DFT results

Task: estimate the r2SCAN+rVV10 result for TlCuBeSe2 (Cccm, #66).
Answer: magnetization M 0.00 μB per atom

Q: What does r²SCAN give for LaAuTe (Pnma, #62)?
A: The mass density is 8.74 g/cc, the signed distance to the hull of all other phases (positive above) is 62 meV per atom and the cohesive energy is 4.54 eV/atom.

Task: estimate the GGA-PBEsol result for +1.5%-strained GaP with one Cd atom knocked off its site.
Answer: defect-pair relaxation volume -1.78 Å3

Task: estimate the r²SCAN result for UCo (Pm-3m, #221).
Answer: heat of formation 0.15 eV/atom

Task: estimate the r2SCAN+rVV10 result for Cs3S5 (P1).
Answer: calculated minimum direct energy gap 1.75 eV

Task: estimate the r²SCAN result for ZnGe5AsF (Imma, #74).
Answer: magnetization M 0.00 μB per atom

Q: What does PET-OMat, on slabs that it relaxed and DFT didn't give for rock-salt ScS (Fm-3m, #225)?
A: The mean surface energy γ of the equilibrium morphology, with slab geometries optimised by an ML potential alone is 0.38 J m⁻², the percentage of total facet area on the dominant form of the equilibrium habit, from slabs relaxed by a machine-learned force field (MLFF) alone is 100 %, the flatness of the Wulff construction from ML-relaxed slabs without DFT relaxation is 1, the Wulff shape elongation (slabs relaxed with an MLIP only) is 1 and the sphericity of the equilibrium crystal shape (MLIP-only slab relaxation) is 0.81.

Task: estimate the VASP (PBEsol with hybrid band edges) result for BAs, doped with 10^19.51 cm⁻³ Be and 10^17 cm⁻³ O, grown at 800 °C with anion share 1.
Answer: log10 of the free hole concentration p in cm⁻³ 19.51, log10 of the compensating charge concentration in cm⁻³ 12.47 and chemical-potential supersaturation 2.67 eV

Q: What does VASP (PBEsol with hybrid band edges) give for Be-doped CuAlS2 (10^18 cm⁻³) grown at 450 °C with an anion share of 1 and a Cu share of 0.75?
A: The log10 of the free hole concentration p in cm⁻³ is 11.53, the log10 of the compensating charge concentration in cm⁻³ is 17.85 and the chemical-potential supersaturation is -0.0972 eV.

Task: estimate the GGA-PBE result for ScAg2Al (Fm-3m, #225).
Answer: atomic volume 18.0 Å3/atom
Measurements on ScAg2Al (Fm-3m) find a volume of 17.68 Å³/atom (diffraction).

Task: estimate the GGA-PBE result for 0.15% Ca-doped Al with 120 nm grains and Σ5(310) GBs.
Answer: ΔE_seg -1.51 eV

Task: estimate the diffusion Monte Carlo on cohesion (with LDA's fixed nodes) result for RbCaAs (P4/nmm).
Answer: diffusion Monte Carlo cohesive energy 2.85 eV/atom